Simulation summary

orthorhombic Co2Ni2PdPt3 [Pmm2, No. 25] was studied in MACE-MPA-0 (machine-learned potential), where its mean atomic volume equals 13.5 Å^3/atom.
monoclinic Al2As3Ga2Sb [Cm, No. 8] was studied in PET-OMat-S (machine-learned potential), where its mean atomic volume equals 25.1 Å^3/atom.
Within SevenNet-l3i5 (machine-learned potential), rhombohedral Ge3N8Zr3 [R3, No. 146] (+2.4% biaxial strain in the (0001) plane) (remark: doubtful: it relaxed to a cell whose proportions differ from the given one's by over 8%) is found to have a mean atomic volume of 13.4 Å^3/atom.
Within LDA, nevskite (BiSe) [P-3m1, No. 164] (-0.8% biaxial strain in the (0001) plane) is found to have a mean atomic volume of 28.0 Å^3/atom. Measurements on unstrained BiSe (Fm-3m) find a volume of 26.87 Å³/atom (diffraction).